Simulation summary

Crystal; Space group; Case; experiment; Theory; Remark; Result
La2CuN3; Immm, No. 71; -; -; DFT-HSE06; -; largest spin moment on one atom 0.106 μB
Sc3S4; I-43d, No. 220; -; -; MACE-MPA-0 (machine-learned potential); -; volume 17.9 Å³ per atom
AgCuAlInSe4; I-4; -; -; DFT-PBEsol; without LO-TO splitting; highest zone-center phonon 356 cm⁻¹
Cd2AlNS2; Cmc21; -; -; DFT-r2SCAN; -; theoretical band gap 2.01 eV
Ti2Al2WRu3; P4mm, No. 99; -; -; DFT-HSE06; -; bulk modulus 224 GPa
Ge6SSe2Te3; C2/m, No. 12; at 1 GPa; -; DFT-PBEsol; -; volume 22.7 Å³ per atom
LaZnAlGaSn; P4mm; -; -; DFT-PBEsol; -; formation energy -0.41 eV per atom
cubic Mg2Si; -; +0.8% uniaxial strain along [111]; unstrained Mg2Si (Fm-3m): highest zone-centre phonon = 266.9 cm⁻¹ (300 K, infrared-active TO mode); optB88-vdW; without LO-TO splitting; highest zone-center phonon 275 cm⁻¹
wurtzite ZnSe; P63mc, No. 186; -2.25% uniaxial strain along [1-100]; unstrained ZnSe (F-43m): electron mass = 0.16 m_e (298 K, density-of-states); MGGAC; -; electron effective mass 0.17 electron masses
WP2; I4/mcm; -; WP2 (Cmc21): volume = 14.64 Å³/atom (diffraction); SevenNet-l3i5 (machine-learned potential); -; volume 14.6 Å³ per atom
CaMg2Ir; Cmcm, No. 63; -1% biaxial strain in the (001) plane; -; DFT-r2SCAN; -; "longest distance from Ir to its first shell of neighbours 3.008 Å; strain normal to the (001) plane 0.811 %"
LiLu2OsO6; P21/c, No. 14; -; -; DFT-PBEsol; -; largest spin moment on one atom 1.952 μB
Ir8Li3CuGe4; I4/mmm, No. 139; -; -; DFT (LDA); doubtful: it includes the strain energy of another functional's geometry; formation energy -0.21 eV per atom
TaZrTi2O8; P422, No. 89; -; -; mTASK; -; "reflectance at 589 nm 14.70 %; refractive index at 589 nm 2.241; extinction coefficient at 589 nm 0.075; refractive index at 193 nm 2.847; extinction coefficient at 193 nm 0.834"
Sc2O3; Pbca, No. 61; -; Sc2O3 (Ia-3): optical gap = 5.65 eV (polycrystal, Tauc analysis of the UV absorption edge); GW (G0W0@r2SCAN); -; theoretical band gap 6.24 eV
Pd2Pt4Ge3; Amm2, No. 38; -; -; DFT-PBEsol; -; volume 15.1 Å³ per atom
LaIrGa2; Cmcm, No. 63; -; -; TM; doubtful: it includes the strain energy of another functional's geometry; formation energy -0.72 eV per atom
Ga4Al3P3Sb4; R3m; -; -; SCAN+rVV10; doubtful: it includes the strain energy of another functional's geometry; formation energy -0.23 eV per atom
TiMnTe4; C2/m, No. 12; +1.6% biaxial strain in the (100) plane; -; r2SCAN+rVV10; -; "density of states within about 0.2 eV of the Fermi level 0.402 states/eV per atom; spin polarisation near the Fermi level 54.60 %; largest spin moment on one atom 3.725 μB; energy relative to the unstrained cell 2.555 meV/atom; mean in-plane stress, positive in tension 0.993 GPa"
Al3GaBP5; Cm, No. 8; +2% uniaxial strain along [001]; -; DFT-PBEsol; -; theoretical smallest direct gap 0.985 eV
ErAuCu4; F-43m, No. 216; -; -; DFT-HSE06; -; theoretical band gap 0.00 eV
PdIr3GeSi3; R3, No. 146; -; -; PET-OMat-S (machine-learned potential); -; volume 14.1 Å³ per atom
Ru4Pd4Ni; I4/mmm, No. 139; -; -; DFT-r2SCAN; -; density of states within about 0.2 eV of the Fermi level 1.386 states/eV per atom
GaGeSb; P-3m1, No. 164; -; -; vdW-DF2; -; formation energy -0.07 eV per atom